Simulation summary

GeSiO4 [Cmmm] / HSE06@PBE / theoretical band gap 4.64 eV
BaCuFSb [#129], (1 0 0)-oriented surface, d<sub>slab</sub> = 6.8 Å / PBEsol+D3(BJ) / theoretical band gap 0.00 eV
ClFeP [#31] / DFT-LDA / theoretical band gap 0.53 eV
Ta2O5 [Cm] / HSE06@PBE / theoretical band gap 4.99 eV; vs experimental value: Ta2O5 (phase not stated): band gap = 3.9 eV
chalcopyrite AIS, (1 1 0)-oriented surface, d<sub>slab</sub> = 4.1 Å / PBEsol+D3 / theoretical band gap 2.17 eV; vs experimental value: bulk AgInS2 (chalcopyrite, I-42d): band gap = 1.9 eV (direct, at unspecified low temperature, electroreflectance)
ordered Hg<sub>0.4</sub>Zn<sub>0.6</sub>Te<sub>0.6</sub>Se<sub>0.4</sub> [#8] / GGA-PBEsol / theoretical band gap 0.00 eV
copper indium sulfide [#156], (11-20)-oriented surface, d<sub>slab</sub> = 5.9 Å / GGA-PBE / theoretical band gap 0.46 eV; vs experimental value: bulk CuInS2 (tetragonal, I-42d): band gap = 1.5 eV (direct)
CdPbSnTe<sub>3</sub> [#156], (11-20)-oriented surface, d<sub>slab</sub> = 6.6 Å / AM05 (remark: doubtful: the cell's symmetry or starting geometry may have kept it from a lower structure) / theoretical band gap 0.48 eV
ordered Sn<sub>0.5</sub>Ge<sub>0.5</sub>O<sub>2</sub> [#109] / PBE0@PBE / theoretical band gap 3.57 eV
h-tungstic oxide [#191] / GGA-PBEsol / theoretical band gap 0.61 eV; vs experimental value: WO3 (hexagonal, P6/mmm): optical gap = 3.17 eV (nanostructure, hydrothermal nanosheet film grown with 20% ethanol, UV-Vis Tauc plot)
tetragonal copper cadmium germanium selenide, (1 0 0)-oriented surface, d<sub>slab</sub> = 5.7 Å / GGA-PBEsol / theoretical band gap 0.79 eV; vs experimental value: bulk Cu2CdGeSe4 (α, stannite type, I-42m): band gap = 1.29 eV
C<sub>3</sub>Hf<sub>2</sub>Zr [#164], (10-10)-oriented surface, d<sub>slab</sub> = 11.4 Å / optB88-vdW / theoretical band gap 0.00 eV
Pb2SSe [P3m1], (11-20) surface, 4.2 Å film / optB88-vdW / theoretical band gap 1.29 eV; vs experimental value: bulk PbS0.5Se0.5 (alloy, Fm-3m): band gap = 0.33 eV (300 K)
ordered In<sub>0.2</sub>Ga<sub>0.8</sub>As [#160] / HSEsol / theoretical band gap 0.76 eV; vs experimental value: In0.2Ga0.8As (alloy, F-43m): band gap = 1.13 eV (film, 300 K, direct; epitaxial single crystal on (100) GaAs, n = 1e17-1e18 cm-3, electroreflectance)
Re3Ni, (0001) film, about 9 Å thick, with Pd for the outermost Ni / PW91 / theoretical band gap 0.00 eV
cubic lithium sulphide, (1 1 0)-oriented surface, d<sub>slab</sub> = 10.1 Å / HSE / theoretical band gap 4.44 eV
GeO<sub>4</sub>Zr [#65], (0 1 0)-oriented surface, d<sub>slab</sub> = 10.0 Å / GGA-PBEsol / theoretical band gap 0.69 eV
CdMgTe<sub>3</sub>Zn [#156], (11-20)-oriented surface, d<sub>slab</sub> = 6.8 Å / HSE06@PBE / theoretical band gap 2.52 eV
NiTi<sub>2</sub> [#225], (1 1 1)-oriented surface, d<sub>slab</sub> = 6.8 Å / GGA-PBE / theoretical band gap 0.00 eV
titanium orthosilicate [#65], (1 0 0)-oriented surface, d<sub>slab</sub> = 9.4 Å / HSEsol / theoretical band gap 2.10 eV
rhombohedral bismuth, (10-11)-oriented surface, d<sub>slab</sub> = 11.1 Å / GGA-PBEsol / theoretical band gap 0.00 eV; vs experimental value: bulk Bi (R-3m): smallest direct gap = 0.01 eV (semimetal, gap at L point, approximate)
ordered AlTe<sub>0.5</sub>Se<sub>0.5</sub> [#160], freestanding sheet, 1L / HSE / theoretical band gap 2.23 eV
Ge<sub>2</sub>HfO<sub>16</sub>Si<sub>2</sub>Sn<sub>3</sub> [#5] / mBJ / theoretical band gap 3.79 eV
Cd3ZnS2Se2 [Pmm2] / DFT-LDA / theoretical band gap 0.55 eV
IrSSb [#31], (1 0 0)-oriented surface, d<sub>slab</sub> = 5.8 Å / LAK / theoretical band gap 0.00 eV
CaGeSi [#160], (11-20)-oriented surface, d<sub>slab</sub> = 9.7 Å / GGA-PBEsol / theoretical band gap 0.16 eV
rutile (titania), (1 0 0)-oriented surface, d<sub>slab</sub> = 11.5 Å / HSEsol / theoretical band gap 3.61 eV; vs experimental value: bulk TiO2 (rutile, P42/mnm): band gap = 3.0 eV (direct)
zinc-blende ZnO, (1 1 0)-oriented surface, d<sub>slab</sub> = 4.8 Å / HSE06@PBE / theoretical band gap 3.18 eV; vs experimental value: bulk ZnO (zinc blende, F-43m): band gap = 3.27 eV
PtPd, (101) film, about 14 Å thick ({111} on the underlying cubic axes), with Co for the outermost Pt / GGA-PBEsol / theoretical band gap 0.00 eV
NbO<sub>5</sub>Ta [#10] / HSE / theoretical band gap 4.08 eV
ordered ZnS<sub>0.25</sub>Se<sub>0.5</sub>Te<sub>0.25</sub> [#156], (11-20)-oriented surface, d<sub>slab</sub> = 8.2 Å / r2SCAN+rVV10 / theoretical band gap 2.31 eV
ordered Al<sub>0.25</sub>Ga<sub>0.75</sub>P<sub>0.25</sub>As<sub>0.5</sub>Sb<sub>0.25</sub> [#8] / HSE06+D3(BJ)-ATM / theoretical band gap 0.94 eV